DFT results

With PET-OMat-S (machine-learned potential), we obtain for a (11-20) slab of Cd5S4Se (#160) (6.3 Å film) a specific surface energy of 0.4 J/m2.

With GGA-PBEsol, we obtain for Th2Ag (I4/mcm) a V/N of 27 Å³ per atom. Experiment gives it a volume of 28.06 Å³/atom (diffraction).

With r²SCAN, we obtain for SnZrGe4Si2O16 (#8) an electron band mass of 0.35 m_0.

With GGA-PBEsol, we obtain for Eu_K in K2MgH4 (potassium magnesium hydride) (#139) (under +3.6% of biaxial strain in the (001) plane, 1 in 18) a lattice constant a of 4.135 Å, a unit-cell edge length c of 13.15 Å, an avg. dopant–NN distance (9 neighbors) of 2.535 Å and an atomic volume change ΔΩ/Ω0 of -0.199 %.

Calculations on the (110) surface of CoCuAl (F-43m) (9.7 Å film) with GGA-PBEsol yield a near-Fermi-level density of states (DOS, window half-width ≈ 0.2 eV) of 0.816 states/eV per atom, a spin polarization near the Fermi level of -43.49 % and a largest local spin magnetic moment μ_spin of 0.946 Bohr magnetons.

With PBE+D3(BJ), we obtain for Sb2Te3 (antimony telluride) (#166) a V/N of 31 Å³ per atom. Experimentally, Sb2Te3 (R-3m) has a volume of 31.24 Å³/atom (diffraction).

Calculations on LiNbO3-type lithium tantalate with PBE0@PBE yield a calculated band gap of 6.4 eV. Experimentally, it has a band gap of 4.71 eV (UV absorption edge).

Calculations on HgPb3SeTe3 (#38) with GGA-PBEsol yield a V/N of 32 Å³ per atom.

Calculations on the (001) surface of Ta2MoSi6 (C222) (19.6 Å film) with GGA-PBE yield a near-Fermi-level density of states (DOS, window half-width ≈ 0.2 eV) of 0.497 states/eV per atom.

Calculations on a neutral Te vacancy (site 1 of 6) in Bi2InSbTe6 (Cm) (30-atom cell) with PBE+D3(BJ) yield an average outward breathing displacement of the defect's nearest neighbours of 0.292 Å and a greatest distance moved by any host atom of 0.298 Å.

With LDA, we obtain for a (0001) slab of Sc2O3 (scandium oxide) (#164) (5.5 Å film) an electron affinity χ of 3.6 eV.

Calculations on a (101) slab of FeO (iron(II) oxide) (#131) (9.7 Å film) with revPBE (remark: not the ground state) yield a magnetic moment of 1.3 μB/atom.

With GGA-PBE, we obtain for tetragonal silver(II) oxide (remark: doubtful: it includes the strain energy of another functional's geometry) a heat of formation of -0.1 eV/atom. In experiments on Ag2O2 (P21/c), the formation enthalpy is -5.8 kcal/mol (298 K).

With GGA-PBEsol, we obtain for a (110) slab of W (tungsten) (#229) (11.2 Å film) an E_vac − EF of 4.9 eV. As measured, it has a work function of 5.25 eV ((110) face, clean surface).

Calculations on PbSiGe2 (#156) with LDA (remark: doubtful: it includes the strain energy of another functional's geometry) yield a heat of formation of 0.3 eV/atom.

With LDA, we obtain for a (0001) slab of corundum-type titanium(III) oxide (#167) (9.3 Å film) (remark: doubtful: it includes the strain energy of another functional's geometry) a specific surface energy of 2.1 J/m2.

Calculations on Ge3Si3N8 (#174) with HSE yield a calculated largest gap near EF of 5.020 eV and a calculated E_gap (HOMO-LUMO) of 5.020 eV.

Calculations on a (110) slab of SnPtTe4 (tin platinum telluride) (#74) (11.4 Å film) with GGA-PBEsol yield a specific surface energy of 0.3 J/m2.

With PBEsol+D3, we obtain for Sn substituting for Al (site 2 of 2) in Al2AsSb (P2) (1 in 12) (remark: doubtful: it includes the strain energy of another functional's geometry) a substitution energy E_sub of 1.1 eV.

With GGA-PBEsol, we obtain for the (001) surface of MgTa2O6 (P42/mnm) (4.6 Å film) an electron affinity χ of 5.8 eV.

With PET-MAD-S 1.6 (machine-learned potential), we obtain for a neutral Pb-on-Cd antisite in Pb3CdSSe3 (R3m) (32-atom cell, from the pure elements) a ΔEf of 0.1 eV.

Calculations on Ga6TeSe5 (#8) with PBE+D3(BJ) yield a V/N of 26 Å³ per atom.

With LDA, we obtain for the (001) surface of rock-salt HfN (Fm-3m) (11.4 Å film) a near-Fermi-level density of states (DOS, window half-width ≈ 0.2 eV) of 0.291 states/eV per atom.

Calculations on neutral V_S in Li2CuS2 (lithium copper sulfide) (#115) (under -1.5% of biaxial strain in the (001) plane (on the ordered crystal's own axes), 30-atom cell) with GGA-PBE yield a near-Fermi-level density of states (DOS, window half-width ≈ 0.4 eV) of 0.431 states/eV per atom.

With rSCAN, we obtain for a (001) slab of Sb3N5 (#63) (15.6 Å film) (remark: doubtful: it includes the strain energy of another functional's geometry) a specific surface energy of 1.8 J/m2.

With PET-OMat-S (machine-learned potential), we obtain for the Ti-Co-Hg compound TiCo2Hg (#225) a V/N of 14 Å³ per atom.

With GGA-PBEsol, we obtain for Ta3W3B2P2 (#38) a calculated band gap of 0.0 eV.

With GGA-PBEsol, we obtain for Cr_Fe in LaFeSi (lanthanum iron silicide) (#129) (1 in 8) a near-Fermi-level density of states (DOS, window half-width ≈ 0.4 eV) of 0.859 states/eV per atom, a spin polarization near the Fermi level of -10.72 %, a total spin moment ms of the cell of 3.262 Bohr magnetons and a largest local spin magnetic moment μ_spin of 1.947 Bohr magnetons.

Calculations on a (11-20) slab of CdHgTe2 (cadmium mercury telluride) (#156) (7.0 Å film) with GGA-PBE yield an average distance from each atom to its closest neighbor of 2.807 Å, a distance between the top and bottom atomic planes of the slab of 5.049 Å and a shortest interatomic contact of 2.781 Å.

With LDA, we obtain for Si_Sb (site 2 of 2) in Ga3As2Sb (#156) (1 in 6) (remark: doubtful: it includes the strain energy of another functional's geometry) a substitution energy E_sub of 0.5 eV.

Calculations on Cs5KZnSe4 (cesium potassium zinc selenide) (#9) with GGA-PBEsol (remark: doubtful: it includes the strain energy of another functional's geometry) yield a heat of formation of -1.2 eV/atom.

Calculations on neutral V_As (site 2 of 3) in GaIn4P2As3 (#8) (30-atom cell, from the pure elements) with GGA-PBE (remark: doubtful) yield a ΔEf of 2.7 eV.